DFT results

According to DFT-r2SCAN, trigonal Ge$_6$Pb$_2$Si$_3$Sn (No. 157) has a lowest zone-center optical phonon frequency (negative if imaginary) of 45.51 cm⁻¹.
According to DFT (LDA), trigonal CoFeNi (No. 156) (remark: doubtful: it includes the strain energy of another functional's geometry) has an enthalpy of formation of 0.05 eV atom⁻¹.
At the PBE+D3(BJ) level, trigonal In$_8$S$_2$Se$_3$Te$_3$ (No. 156) shows a ρ$_{calc}$ of 5.403 g cm⁻³, an average distance from each atom to its closest neighbor of 2.701 Å, a unit-cell edge length a of 4.109 Å, a c lattice constant of 33.69 Å and a mean bond length between the In site and its 4 nearest neighbours of 2.729 Å.
According to DFT-PBEsol, orthorhombic Si$_8$Ti$_4$VZr$_3$ (No. 25) has a density of states within about 0.4 eV of the Fermi energy of 0.587 states/eV per atom.
At the MACE-MPA-0 (machine-learned potential) level, cubic perovskite KMgF3 (Pm-3m) shows an atomic volume of 13.3 Å^3/atom. Experiment gives KMgF3 (Pm-3m) a volume of 12.67 Å³/atom (diffraction).
According to SevenNet-0 (machine-learned potential), tetragonal HfO$_8$TaZr$_2$ (No. 115) has an atomic volume of 11.4 Å^3/atom.
At the PBE+D3 level, cubic Br$_3$CsSn (at 0.5 GPa) shows an atomic volume of 39.3 Å^3/atom.
According to GLLB-SC, trigonal Mo$_4$SSe$_7$ (No. 156) (-1.5% biaxial strain in the (0001) plane) has an effective mass of electrons of 0.54 m_e.
According to DFT (LDA), tetragonal MnO$_6$Sr$_2$Ti (No. 123) (remark: not the ground state) has an atomic volume of 11.0 Å^3/atom.
According to DFT (LDA), RbTaO3 (Amm2) has an atomic volume of 12.7 Å^3/atom. In the lab, RbTaO3 (C2/m) shows a volume of 16.53 Å³/atom (diffraction).
According to DFT-PBEsol, trigonal As$_4$Si$_3$ (No. 159) (-3.6% biaxial strain in the (0001) plane, other dimensions held) has a lowest zone-center optical phonon frequency (negative if imaginary) of -89.76 cm⁻¹.
At the PBE+U level, tetragonal FeLiMg$_6$O$_8$ (No. 123) shows an enthalpy of formation of -2.77 eV atom⁻¹.
At the mBJ level, orthorhombic O$_2$Zr (No. 29) (+2% biaxial strain in the (100) plane, other dimensions held) shows a theoretical min. direct gap of 4.859 eV. In the lab, unstrained O2Zr (monoclinic, P21/c) shows a smallest direct gap of 5.3 eV (electron energy loss spectroscopy).
At the SevenNet-0 (machine-learned potential) level, fluorite TiO2 (Fm-3m) shows an arithmetic mean of the Voigt and Reuss shear moduli of 95.82 GPa, a Hill-averaged Young's modulus of 256.4 GPa, a C$_{11}$ of 566.4 GPa, a C$_{12}$ of 112.9 GPa, a C$_{44}$ of 49.08 GPa and a VRH Poisson's ratio of 0.338. When TiO2 (rutile, P42/mnm) is measured, the shear modulus is 112.4 GPa (ultrasonic), the Young's modulus is 283 GPa (ceramic) and the Poisson's ratio is 0.278.
According to DFT-PBE, rhombohedral Ge$_2$Si$_7$Sn (No. 160) (+1.5% biaxial strain in the (0001) plane) has an atomic volume of 23.0 Å^3/atom.
At the RPBE level, rock-salt GaN (remark: doubtful: it includes the strain energy of another functional's geometry) shows an energy difference ΔE with respect to the wurtzite phase of 491.6 meV atom⁻¹.
According to rigid-ion Morse (force field), trigonal CoO$_2$Zn (No. 156) (P3m1 order with 50% unlike pairs) has an energy measured from that of the P3m1 ordering with an unlike-pair fraction of 33% of -0.033 meV atom⁻¹.
At the MACE-MPA-0 (machine-learned potential) level, tetragonal C$_2$NbTi (No. 123) (at 4.5 GPa) shows an atomic volume of 10.6 Å^3/atom.
According to DFT-PBEsol, cubic O$_6$PbSrTi$_2$ (No. 225) has an enthalpy of formation of -2.83 eV atom⁻¹.
At the PET-OMAD-S (machine-learned potential) level, orthorhombic AsNb$_4$P$_5$Ta$_2$ (No. 44) shows a lowest zone-center optical phonon frequency (negative if imaginary) of 56.75 cm⁻¹.
According to DFT-r2SCAN, cubic Mg$_3$O$_4$Zn (No. 221) has an atomic volume of 9.4 Å^3/atom.
At the PET-OMat-S (machine-learned potential) level, orthorhombic GeSiSn$_2$ (No. 25) shows a compression modulus of 48 GPa.
At the PET-MAD-S 1.6 (machine-learned potential) level, cubic O$_7$TeZn$_4$ (No. 216) shows an atomic volume of 13.1 Å^3/atom.
According to DFT-PBEsol, Pb2HfTiO6 (P4/mmm) (at 1.5 GPa) has a unit-cell edge length a of 4.024 Å, a c lattice constant of 7.964 Å, a ρ$_{calc}$ of 9.486 g cm⁻³, an average distance from each atom to its closest neighbor of 2.132 Å, a shortest Pb nearest-neighbour distance of 2.766 Å and a maximum distance from Pb to its first-shell neighbors of 2.897 Å.
At the DFT-r2SCAN level, tetragonal Ge$_5$Pb (No. 119) shows an atomic volume of 25.6 Å^3/atom.
According to WC, orthorhombic Ge$_2$NiPt (No. 26) (-2.4% biaxial strain in the (001) plane) has a density of states within about 0.2 eV of the Fermi energy of 0.283 states/eV per atom.
According to PET-OMAD-S (machine-learned potential), orthorhombic As$_3$In$_4$N (No. 65) has an atomic volume of 20.1 Å^3/atom.
According to MACE-MPA-0 (machine-learned potential), HfGe3Si2N8 (Pm) has a lowest zone-center optical phonon frequency (negative if imaginary) of 70.45 cm⁻¹.
According to MACE-MPA-0 (machine-learned potential), orthorhombic AsB$_3$Sb$_2$ (No. 44) (-0.75% biaxial strain in the (001) plane) has a strain energy of 0.922 meV atom⁻¹ and a mean in-plane stress (negative in compression) of -1.155 GPa.
According to MACE-MPA-0+D3(BJ) (machine-learned potential), monoclinic HfO$_4$Zr (No. 14) has an atomic volume of 12.9 Å^3/atom.
According to PET-MAD-S 1.6 (machine-learned potential), Li3Al2Bi2 (C2/m) (remark: without LO-TO splitting) has a maximum zone-center phonon frequency (no LO-TO splitting) of 387 cm⁻¹.
At the DFT-PBE level, Pt2GeSi (P21) shows an enthalpy of formation of -0.42 eV atom⁻¹.